DFT results

| Crystal | Space group | System | Functional | Result | experiment |
|---|---|---|---|---|---|
| MoCl3 | - | two-dimensional (2D) nanosheet, +1.2% biaxial strain in its plane | DFT-PBEsol | largest spin moment on one atom 0.792 μB; energy relative to the unstrained cell 1.783 meV/atom; mean in-plane stress, positive in tension 0.807 N/m | - |
| galena (PbS) | Fm-3m, No. 225 | - | DFT-PBE | shear modulus (Hill average) 31.52 GPa; Young's modulus (Hill average) 78.88 GPa; elastic constant C11 127.1 GPa; elastic constant C12 15.72 GPa; elastic constant C44 21.12 GPa | shear modulus = 32.6 GPa (galena, 293 K), Young's modulus = 70.2 GPa (rock salt, ultrasonic sound velocity), C11 = 124 GPa (300 K), C12 = 29.8 GPa (cubic), C44 = 25 GPa (single crystal) |